Calculated properties

crystal  space group  system  theory  remark  result  experiment
Cu2CdSnSTe3  Cm  at 0.5 GPa  HSE  -  calculated energy gap 0.80 eV  -
monoclinic CaSi2O5  -  -  r2SCAN+D3(BJ)-ATM  -  formation energy -3.17 eV/atom  CaSi2O5 (P-1): formation enthalpy = -2483 kJ/mol (by high-temperature oxide melt calorimetry)
MgHfNiPd  Cmm2  -  HISS  -  density of states within about 0.4 eV of the Fermi energy 0.423 states/eV per atom  -
B2 rhodium aluminide  -  -1% (110) biaxial strain  HSE  without LO-TO splitting  ω_max(Γ) 306 cm⁻¹  -
Cs3KI4  Cmmm  -  WC  -  Γ-point frequency of the computational cell's topmost phonon branch 87.45 cm⁻¹  -
SrPtZnAl2  I4mm  -  HSE  -  volume 20.6 Å^3/atom  -
Ta3NbMo2  P4/mmm  -  HSE12s  -  bulk modulus K 225 GPa  -
InAl2P2Sb  P3m1  -  GGA-PBEsol  -  density of states within about 0.2 eV of the Fermi energy 0.158 states/eV per atom; shear modulus (VRH average) 25.74 GPa; VRH-averaged elastic modulus E 67.87 GPa; C11 95.26 GPa; C12 42.44 GPa; C13 40.61 GPa  -
CdSn2O5  Cmcm  in the ZnSn2O5 lattice  DD-r2SCANH+SOC  -  calculated energy gap 3.80 eV  -
TiMo2Mn  F-43m  -  r²SCAN  -  lowest ω_opt(Γ) (< 0 if imaginary) 223.4 cm⁻¹  -
Tl2Ga2S3Te  P3m1  -  HSE06+D3(BJ)  -  calculated energy gap 0.66 eV  -
TaGa2Al3  P-4m2  in the HfGa2Al3 lattice  DFT-LDA  -  density of states within about 0.2 eV of the Fermi energy 0.422 states/eV per atom  -